1. Hf2SSe3 in P3m1, +2% biaxial strain in the (0001) plane: GW (G₀W₀@LDA) computed E_gap 1.10 eV [measured: unstrained Hf2SSe3 (alloy, P-3m1): band gap 1.35 eV (300 K, optical absorption edge)]
2. GeSi2O6 in C2: DFT-PBEsol (remark: doubtful) harmonic average of the effective mass of holes over crystal directions 3.532 m0